With RPBE, we obtain for MgLu2S4 (No. 141) a calculated maximum bandgap in the neighbourhood of the Fermi energy of 1.945 eV and a calculated gap between the highest occupied and lowest unoccupied levels of 1.945 eV. With PBE0@PBE, we obtain for a neutral O vacancy (site 2 of 3) in SnGe3O8 (Cmmm) (24-atom cell) a calculated maximum bandgap in the neighbourhood of the Fermi energy of 2.084 eV and a calculated gap between the highest occupied and lowest unoccupied levels of 2.084 eV. Calculations on nitrogen at the oxygen position (N_{O}) (site 1 of 2) in Y4AsO4Cl (No. 10) (12.5% N) with HSE06 (remark: doubtful) yield a calculated maximum bandgap in the neighbourhood of the Fermi energy of 1.202 eV, a total spin magnetic moment of the cell of 0.000 μ_B and a max. atomic spin moment m_s of 0.000 μ_B. With r2SCAN0, we obtain for a neutral native zirconium interstitial (Zr_{i}) in Hf3ZrO8 (No. 25) (24-atom cell) a calculated maximum bandgap in the neighbourhood of the Fermi energy of 3.530 eV and a calculated gap between the highest occupied and lowest unoccupied levels of 2.337 eV. Calculations on a neutral magnesium vacancy defect (Vac_{Mg}) (site 1 of 2) in Mg2TiGeO6 (No. 146) (40-atom cell) with LDA yield a calculated maximum bandgap in the neighbourhood of the Fermi energy of 3.219 eV and a calculated gap between the highest occupied and lowest unoccupied levels of 0.000 eV. Calculations on orthorhombic KCNS with r2SCANh yield a calculated maximum bandgap in the neighbourhood of the Fermi energy of 5.228 eV and a calculated gap between the highest occupied and lowest unoccupied levels of 5.228 eV. As measured, undoped BN (hexagonal, P63/mmc) has a band gap of 6.4 eV (approximate). Calculations on a neutral native nitrogen interstitial (N_{i}) in wurtzite boron nitride (36-atom cell) with PBEsol yield a calculated maximum bandgap in the neighbourhood of the Fermi energy of 3.122 eV and a calculated gap between the highest occupied and lowest unoccupied levels of 0.000 eV. Calculations on a sheet of HfZrS2Te2 with PBEsol yield a calculated maximum bandgap in the neighbourhood of the Fermi energy of 0.269 eV and a calculated gap between the highest occupied and lowest unoccupied levels of 0.000 eV. Calculations on Ga4Te3Se (No. 156) with PBE+D3(BJ) yield a calculated maximum bandgap in the neighbourhood of the Fermi energy of 0.327 eV and a calculated gap between the highest occupied and lowest unoccupied levels of 0.327 eV. With PBEsol, we obtain for Br substituting for S (site 1 of 3) in a sheet of Pt4SeS7 (1 in 21) (remark: doubtful: the moment doesn't fit the electron count, so bands are partly filled on this k-mesh) a calculated maximum bandgap in the neighbourhood of the Fermi energy of 1.316 eV and a calculated gap between the highest occupied and lowest unoccupied levels of 0.000 eV. Experiment gives Mg0.5Zn0.5O (alloy) a band gap of 4.5 eV (film). Calculations on MgZnO2 (Cm) with r2SCAN yield a calculated maximum bandgap in the neighbourhood of the Fermi energy of 2.587 eV and a calculated gap between the highest occupied and lowest unoccupied levels of 2.587 eV. In experiments on LiNbO3 (R3c), the optical gap is 3.8 eV (single crystal, approximate, absorption edge at 330 nm). Calculations on ilmenite-type lithium metaniobate with HSE06@PBE yield a calculated maximum bandgap in the neighbourhood of the Fermi energy of 5.916 eV and a calculated gap between the highest occupied and lowest unoccupied levels of 5.916 eV. Calculations on nitrogen at the oxygen position (N_{O}) in bismuth oxysulphide (No. 139) (1 in 10) with PBEsol yield a calculated maximum bandgap in the neighbourhood of the Fermi energy of 0.847 eV and a calculated gap between the highest occupied and lowest unoccupied levels of 0.000 eV. Experiment gives undoped CdSnAs2 (chalcopyrite, I-42d) a band gap of 0.26 eV (0 K). With HSE06, we obtain for germanium at the tin position (Ge_{Sn}) in chalcopyrite cadmium tin diarsenide (1 in 8) a calculated maximum bandgap in the neighbourhood of the Fermi energy of 0.216 eV and a calculated gap between the highest occupied and lowest unoccupied levels of 0.216 eV. Calculations on a neutral tin vacancy defect (Vac_{Sn}) (site 2 of 2) in a sheet of Sn3PbO4 (32-atom cell) with HSE06@PBE yield a calculated maximum bandgap in the neighbourhood of the Fermi energy of 1.950 eV and a calculated gap between the highest occupied and lowest unoccupied levels of 1.716 eV. Calculations on Al substituting for Ge in GeSi3O8 (Immm) (1 in 4) with r2SCAN yield a calculated maximum bandgap in the neighbourhood of the Fermi energy of 5.112 eV and a calculated gap between the highest occupied and lowest unoccupied levels of 0.000 eV. Calculations on Cd substituting for In (next to 1 In and 3 Se) in In2TeSe (P63mc) (1 in 16) with HSEsol yield a calculated maximum bandgap in the neighbourhood of the Fermi energy of 0.426 eV and a calculated gap between the highest occupied and lowest unoccupied levels of 0.000 eV. When In0.75Ga0.25P (P63mc) is measured, the band gap is 1.6 eV (nanostructure, 10 K, photoluminescence assigned to band-to-band emission). With WC, we obtain for In3GaP4 (R3m) a calculated maximum bandgap in the neighbourhood of the Fermi energy of 0.502 eV and a calculated gap between the highest occupied and lowest unoccupied levels of 0.502 eV. Calculations on InGa2AlO6 (No. 8) with PBE yield a calculated maximum bandgap in the neighbourhood of the Fermi energy of 2.097 eV and a calculated gap between the highest occupied and lowest unoccupied levels of 2.097 eV. With HSE06, we obtain for MgHg2ZnS4 (No. 25) a calculated maximum bandgap in the neighbourhood of the Fermi energy of 1.660 eV and a calculated gap between the highest occupied and lowest unoccupied levels of 1.660 eV. Measurements on LaCuOSe (P4/nmm) find a band gap of 2.8 eV (direct). With r2SCAN, we obtain for lanthanum copper oxyselenide (No. 129) a calculated maximum bandgap in the neighbourhood of the Fermi energy of 1.873 eV and a calculated gap between the highest occupied and lowest unoccupied levels of 1.873 eV. Calculations on fluorine at the oxygen position (F_{O}) in Ba3BAsO3 (No. 194) (5.56% F) with r2SCAN yield a calculated maximum bandgap in the neighbourhood of the Fermi energy of 1.803 eV and a calculated gap between the highest occupied and lowest unoccupied levels of 0.000 eV. Calculations on a neutral gallium antisite on the aluminum site (Ga_{Al}) (site 3 of 3) in Ga2Al5As7 (No. 1) (28-atom cell) with HSE06 yield a calculated maximum bandgap in the neighbourhood of the Fermi energy of 2.165 eV and a calculated gap between the highest occupied and lowest unoccupied levels of 2.165 eV. With HSEsol, we obtain for GeSi11 (No. 156) a calculated maximum bandgap in the neighbourhood of the Fermi energy of 0.888 eV and a calculated gap between the highest occupied and lowest unoccupied levels of 0.888 eV.